Computed values

Within r²SCAN, CePtGe (Amm2) is found to have a ΔH<sub>f</sub> of -1.13 eV/atom.
PdCl<sub>2</sub> (P4<sub>2</sub>/nmc) was studied in HSE, where its calculated band gap equals 0.97 eV.
Mn<sub>2</sub>LaSr<sub>2</sub>O<sub>7</sub> (I4mm) (transition: Curie) was studied in PBE linear response, where its linear-response Curie–Weiss temperature Θ<sub>CW</sub> equals 6 K.
Ba<sub>2</sub>CO<sub>6</sub>Te (P-1) was studied in HSE, where its calculated band gap equals 4.42 eV.
Li<sub>4</sub>SiO<sub>4</sub> (P-42<sub>1</sub>c) was studied in r²SCAN, where its calculated band gap equals 6.09 eV.
CdCs<sub>2</sub>Ge (P-6m2) was studied in r²SCAN, where its mass density equals 3.52 g/cm3, its decomposition energy (negative if stable) equals 141 meV atom⁻¹, its cohesive energy equals 1.62 eV/atom and its N(E<sub>F</sub>) equals 0.71 per eV per atom.
Within r²SCAN, TbVO4 (I41/amd) is found to have a mass density of 5.65 g/cm3 and a decomposition energy (negative if stable) of -211 meV atom⁻¹.
Within r2SCAN+U+rVV10, FeCuRb<sub>2</sub>Cl<sub>6</sub> (Fm-3m) is found to have a maximum on-site magnetic moment of 3.91 Bohr magnetons, a spontaneous magnetization of 0.00 T and an energy change from FM to the most stable non-FM ordering of -71 meV per magnetic atom.
Within r2SCAN+rVV10, RbMn4AsS3 (Amm2, No. 38) is found to have a calculated band gap of 1.22 eV.
Within GGA-PBE, HfSbNS (P-1) is found to have a mass density of 6.04 g/cm3, a decomposition energy (negative if stable) of 124 meV atom⁻¹ and a cohesive energy of 5.36 eV/atom.
Fe<sub>3</sub>Na<sub>2</sub>SbO<sub>8</sub> (P4<sub>3</sub>32) was studied in r2SCAN+U, where its mass density equals 4.57 g/cm3 and its decomposition energy (negative if stable) equals 60 meV atom⁻¹.
Within r2SCAN+rVV10, MoNbSr<sub>2</sub>O<sub>6</sub> (P4/mbm) is found to have a mass density of 5.97 g/cm3, a decomposition energy (negative if stable) of 14 meV atom⁻¹, a cohesive energy of 6.34 eV/atom and a N(E<sub>F</sub>) of 0.12 per eV per atom.
Within r²SCAN, Nb<sub>2</sub>CaN<sub>2</sub> (R-3m) is found to have a calculated band gap of 0.00 eV.
TaHfGaO<sub>6</sub> (P312) was studied in HSE, where its calculated band gap equals 4.74 eV.
Within r2SCAN+rVV10, Cs2HgPtF6 (I4/mmm) is found to have a ΔH<sub>f</sub> of -2.12 eV/atom.
Pt<sub>2</sub>YLu<sub>2</sub> (P3m1) was studied in r²SCAN, where its atomic volume equals 23.5 Å^3/atom.
Tl3CoF6 (R-3m) was studied in r2SCAN+U, where its ΔH<sub>f</sub> equals -2.05 eV/atom.
Mn<sub>2</sub>NaBr<sub>6</sub> (C2) was studied in r²SCAN, where its atomic volume equals 26.2 Å^3/atom.
fluorite-type CoSi<sub>2</sub> was studied in GGA-PBE, where its net spin moment equals 0.00 μB/atom.
MgAc<sub>2</sub>S<sub>4</sub> (Pnma) was studied in HSE, where its atomic volume equals 30.7 Å^3/atom.
Within the Hubbard-I limit (on PBEsol, with multiplets scaled to measurement), GdNaSiS<sub>4</sub> (Pnma) is found to have a valence of the f ion in the Hubbard-I limit of 3 and a VB → f electron transfer energy in the Hubbard-I limit of 5.9 eV.
WMoI2Br4 (C2/m) was studied in r2SCAN+U, where its maximum on-site magnetic moment equals 2.28 Bohr magnetons, its spontaneous magnetization equals 0.00 T and its energy change from FM to the most stable non-FM ordering equals -129 meV per magnetic atom.
AlFeLa<sub>2</sub>O<sub>6</sub> (P2<sub>1</sub>/c) was studied in r2SCAN+U, where its atomic volume equals 11.6 Å^3/atom.
Within GGA-PBE, SnGaIr<sub>2</sub>La (P4/nmm) is found to have an atomic volume of 20.7 Å^3/atom.
Mo<sub>2</sub>Ta<sub>3</sub>C<sub>4</sub> (R-3m) was studied in r²SCAN, where its B<sub>0</sub> equals 314 GPa.
Li4Fe3F12 (C2) (transition: Curie) was studied in r2SCAN+U fit to orders, Monte Carlo, where its Curie temperature T<sub>C</sub> by total-energy mapping equals 71 K.
LiBO2 (R-3m) was studied in PBE0, where its ΔH<sub>f</sub> equals -1.71 eV/atom. Experiment gives LiBO2 (P21/c) a formation enthalpy of -1019.2 kJ/mol (298.15 K).
Within r2SCAN+U, MoNiLi<sub>2</sub>O<sub>4</sub> (P-1) is found to have a ΔH<sub>f</sub> of -1.91 eV/atom.
GaP was studied in GGA-PBE, where its net spin moment equals 0.00 μB/atom.
Within HSE, NaTaCl6 (P312) is found to have a calculated band gap of 4.03 eV.
VBaHO<sub>2</sub> (P4/mmm) was studied in r²SCAN, where its atomic volume equals 12.4 Å^3/atom.
Within HSEsol, ZnBe2Pt2S5 (I-4m2) is found to have a ΔH<sub>f</sub> of -0.92 eV/atom.